First-principles data

Formula, Space group, System, Functional, Remark, Result, measured
D024 TiPt3, No. 194, -, PBEsol, -, density of states N(E) averaged over approximately EF ± 0.4 eV 0.557 states/eV per atom, -
Sn2SeSO10, No. 5, -, PBEsol, -, transverse sound velocity vt of the polycrystalline aggregate 2.542 km/s; θD from elastic constants 351.7 K, -
PdAu5Cu4, No. 65, -, r2SCAN+D3(BJ), -, density of states N(E) averaged over approximately EF ± 0.4 eV 0.261 states/eV per atom; mixing energy relative to Au3Cu2 and Pd3Cu2 in the I4/mmm structure -29.47 meV atom⁻¹, -
WMoVSe6, -, "neutral Mo-on-Se antisite (next to 2 Mo and 1 W) in a sheet, 27-atom cell", PBEsol, doubtful, electron work function 4.7 eV, -
CoCuSn4, P4/mmm, "(101) surface, 7.2 Å film", PET-OMat-S (machine-learned potential), -, surface energy σ 0.5 J/m2, -
Fe2PtPdNi2, No. 123, "(110)-oriented surface, 11.1 Å film", r2SCAN, -, mean nearest-neighbour distance 2.477 Å; slab thickness d between the centres of the outermost atoms 9.640 Å; min. internuclear distance 2.372 Å, -
Nb2Co3Cu, R-3m, "neutral Co-on-Nb antisite, 24-atom cell, from the pure elements", r2SCAN, "doubtful: the cells may be in different spin or electronic states, so their differences needn't come from the stated change", E_f -1.7 eV, -
L12 ZrAl3, -, "(111)-oriented surface, 7.1 Å film", HSE06, doubtful: it includes the strain energy of another functional's geometry, surface energy σ 1.2 J/m2, -
HfTiPd4Al2, No. 187, "(11-20)-oriented surface, 8.4 Å film", HSE06, -, calculated VBM–CBM gap 0.0 eV, -
RhPt2Ni2Al5, No. 123, "(110)-oriented surface, 4.2 Å film", r2SCAN+rVV10, -, surface energy σ 1.9 J/m2, -
chalcopyrite CdSiP2, -, "neutral P on the Si site (P(Si)), 40-atom cell", r2SCAN, -, net spin magnetisation per cell 0.991 μ_B; highest spin moment of any atom 0.114 μ_B, -
Sb2AsS2, No. 12, "Ir on the Sb site (Ir(Sb)) (5-fold site), 1 in 12", BEEF-vdW, -, substitution energy E_sub 0.8 eV, -
NbOI3, No. 5, "Br on the I site (Br(I)) (site 3 of 3), 5.56% Br", PBEsol+DMFT, -, long-time d-shell moment in the paramagnet (maximum over sites) 0.036 μ_B; largest instantaneous d-shell magnetic moment 1.564 μ_B, -
Y2Pt6Si, R-3m, "(0001) surface, 17.3 Å film", HSE06, -, density of states N(E) averaged over approximately EF ± 0.2 eV 0.222 states/eV per atom, -
Rh7Ni2, No. 162, "(10-10)-oriented surface, 7.9 Å film", r2SCAN+rVV10, -, net magnetization 0.6 Bohr magnetons per atom, -
V2Ru3Ge2, No. 160, "(11-20)-oriented surface, 10.4 Å film", HISS, doubtful, calculated VBM–CBM gap 0.4 eV, -
NaO, No. 187, -, r2SCAN50, -, volume 12 Å³ per atom, NaO (P-62m): volume 12.48 Å³/atom (diffraction)
BaMg3, No. 194, "(10-11)-oriented surface, 8.2 Å film", HSE06, -, electron work function 2.9 eV, -
BaZn2Sb2, No. 129, "(100)-oriented surface, 10.1 Å film", PET-OMat-S (machine-learned potential), -, surface energy σ 0.3 J/m2, -
Cu3NbS3Se, R3m, "Co substituting for Cu, 1 in 12", r2SCAN, -, substitution energy E_sub 0.2 eV, -
Sr2PdCuAs2, No. 187, "(11-20)-oriented surface, 8.4 Å film", PBEsol, -, density of states N(E) averaged over approximately EF ± 0.2 eV 0.560 states/eV per atom, -
Cs2TlAs, No. 38, "(010)-oriented surface, 8.4 Å film", PBEsol, -, CBM depth below vacuum 2.4 eV, -
In4Al2As5Sb, P3m1, "neutral In-on-As antisite (site 1 of 5), 36-atom cell, from the pure elements", MACE-MPA-0+D3(BJ) (machine-learned potential), -, E_f 2.0 eV, -
cubic SnO2, No. 205, "Rh on the Sn site (Rh(Sn)), 1 in 16", r2SCAN, -, substitution energy E_sub 3.6 eV, -
La2PtN2, No. 139, "(110)-oriented surface, 10.5 Å film", HSE06, -, calculated VBM–CBM gap 0.4 eV, -
Ge2ZrF8, C2/m, "sheet, 2 layers", LDA, -, ionization energy 7.3 eV, -
ordered Ga0.5Al0.5Sb, No. 122, "(110)-oriented surface, 4.3 Å film", HISS+SOC, -, ionization energy 5.6 eV, -
ScSbSe, -, "(110) film, about 11 Å thick (on the ordered crystal's own axes), with In for the outermost Sc", HSE06, -, electron work function 3.6 eV, -
hexagonal Nb5Si3, -, "K on the Nb site (K(Nb)) (8-fold site), 1 in 20", PBEsol, -, substitution energy E_sub 6.2 eV, -
Eu3Bi2S4F4, No. 139, "sheet, 2 layers", r2SCAN+D3(BJ), -, density of states N(E) averaged over approximately EF ± 0.2 eV 1.068 states/eV per atom; spin polarization P close to the Fermi level 88.77 %; highest spin moment of any atom 6.714 μ_B, -
CoCu2Al, No. 160, "(11-20)-oriented surface, 7.8 Å film", PBEsol, -, density of states N(E) averaged over approximately EF ± 0.2 eV 0.741 states/eV per atom; spin polarization P close to the Fermi level -37.91 %; highest spin moment of any atom 1.424 μ_B, -
In2Al4N5As, No. 156, "Ga on the In site (Ga(In)) (site 1 of 2), 1 in 6", r2SCAN+SOC, -, calculated occupied-unoccupied gap 0.000 eV, -